DFT results

Q: What does MACE-MPA-0 (machine-learned potential) give for MnZnF4 in #14 (remark: not the ground state; without LO-TO splitting)?
A: The maximum zone-center phonon frequency (no LO-TO splitting) is 450 cm^-1.

Q: What does PET-OMat-S (machine-learned potential) give for CsKSiH6 in #216 (remark: without LO-TO splitting)?
A: The maximum zone-center phonon frequency (no LO-TO splitting) is 1741 cm^-1.

Task: estimate the PBEsol result for Ta2WB2 in #127 (remark: without LO-TO splitting).
Answer: maximum zone-center phonon frequency (no LO-TO splitting) 607 cm^-1

Q: What does PET-OMat-S (machine-learned potential) give for Ir2Co2NiAl5 in #10 (remark: without LO-TO splitting)?
A: The maximum zone-center phonon frequency (no LO-TO splitting) is 403 cm^-1.

Task: estimate the PBEsol result for NbMo2Al8 in #12 (remark: without LO-TO splitting).
Answer: maximum zone-center phonon frequency (no LO-TO splitting) 383 cm^-1

Q: What does MACE-MPA-0 (machine-learned potential) give for Ti6C3O2 in C2/m (remark: without LO-TO splitting)?
A: The maximum zone-center phonon frequency (no LO-TO splitting) is 621 cm^-1.

Experiment gives ZnGeN2 (Pna21) a highest zone-centre phonon of 785.9 cm⁻¹ (single crystal, polarized micro-Raman).
Q: What does PBEsol give for chalcopyrite ZnGeN2 (remark: without LO-TO splitting)?
A: The maximum zone-center phonon frequency (no LO-TO splitting) is 743 cm^-1.

Q: What does SevenNet-0 (machine-learned potential) give for RbLiRuF6 in #149 (remark: without LO-TO splitting)?
A: The maximum zone-center phonon frequency (no LO-TO splitting) is 542 cm^-1.